First-principles data

We ran PET-MAD-S 1.6 (machine-learned potential) on Nb3AsP2 (space group Cm, No. 8) (ordered Cm structure with 42% unlike-atom pairs) and found that its mean atomic volume is 17 Å^3/atom.
When FeCo2CSn (space group P4/mmm, No. 123) is calculated with GGA-PBE, the magnetic moment per atom is 0.5 μ_B/atom.
Experiment gives unstrained CrNaSe2 (R-3m) a volume of 20.50 Å³/atom (300 K, diffraction). When CrNaSe2 (space group R-3m, No. 166) (biaxial ε∥ = +2%, (0001) plane) is calculated with PW91, the mean atomic volume is 22 Å^3/atom.
We ran SevenNet-l3i5 (machine-learned potential) on Cu3TlO2 (space group R-3m, No. 166) and found that its bulk modulus B0 is 53 GPa.
When GaScYN3 (space group P3m1, No. 156) is calculated with WC, the electron effective mass is 0.35 mₑ.
As measured, CuCl2 (C2/m) has a formation enthalpy of -220.1 kJ/mol (298 K). We ran PBE+D3(BJ) on CuCl2 (space group R-3m, No. 166) and found that its enthalpy of formation is -0.5 eV atom⁻¹.
When ordered Sn0.5Ge0.5O2 (space group P21212, No. 18) is calculated with HSE06@PBE, the theoretical E_gap is 2.6 eV.
We ran SevenNet-0 (machine-learned potential) on IrCo2Si6 (space group I4/mmm, No. 139) (remark: without LO-TO splitting) and found that its maximum zone-center phonon frequency (no LO-TO splitting) is 378 1/cm.
We ran GGA-PBE on ZnCo2Ge (space group Fm-3m) and found that its mean density of states in a window of roughly ±0.2 eV centred on EF is 0.655 states/eV per atom, its mean magnitude of the group velocity on the Fermi surface is 2.596 10⁵ m/s and its highest spin magnetic moment among all atomic sites is 0.062 Bohr magnetons.
When ordered AgBr0.5I0.5 (space group R3m, No. 160) is calculated with GGA-PBEsol (remark: without LO-TO splitting), the maximum zone-center phonon frequency (no LO-TO splitting) is 139 1/cm.
We ran AM05 on ordered Hf0.25Zr0.75O2 (space group P-4m2, No. 115) (-4.5% biaxial strain in (001), no Poisson relaxation) and found that its harmonic average of the effective mass of holes over crystal directions is 1.058 mₑ.
We ran GGA-PBEsol on PdAu5Al6 (space group C2/m) (on the lattice of PdNi5Al6) and found that its mean density of states in a window of roughly ±0.4 eV centred on EF is 0.200 states/eV per atom.